DFT-PBEsol gives silver chromium diselenide (space group R3m, #160) a maximum atom-resolved spin moment of 2.925 μ_B. Experiment gives it an ordered moment of 2.7 μB (for Cr, neutron diffraction).
PBE+D3 predicts that silicon disulfide (space group Pa-3, #205) has a theoretical bandgap energy of 0.0 eV.
DFT-PBEsol gives double perovskite strontium aluminum tantalate a formation energy of -3.2 eV/atom.
DFT (LDA) predicts that Al3PAs2 (space group C2221, #20) (remark: doubtful: it includes the strain energy of another functional's geometry) has a ΔE relative to the I-4m2 configuration of -1.962 meV/atom.
DFT-PBE predicts that B20-type manganese monogermanide (biaxially strained by +1.5% in the (001) plane) has a density of electronic states g(E) within roughly 0.2 eV on either side of the Fermi level of 0.386 states/eV per atom, a degree of spin polarisation around EF of -40.28 % and a maximum atom-resolved spin moment of 2.353 μ_B. Measurements on MnGe (P213) find an ordered moment of 1.81 μB (for Mn, in a model of a helix of constant moment, at 1.8 K, by neutron diffraction, on a powder).
PBE+D3(BJ) gives wurtzite magnesium telluride a volume of 33 A^3/atom. Experiment gives it a volume of 32.42 Å³/atom (diffraction).
DFT-PBEsol predicts that GeSnSi4N8 (space group P1, #1) ([100] axis strained uniaxially by -2.4%) has an E(ε) − E(0) of 7.619 meV/atom and a uniaxial tensile stress (negative in compression) of -9.362 GPa.
DFT-PBEsol gives HfPtSi (space group F-43m, #216) ([001] axis strained uniaxially by +1%) a theoretical direct gap Eg,dir of 2.071 eV.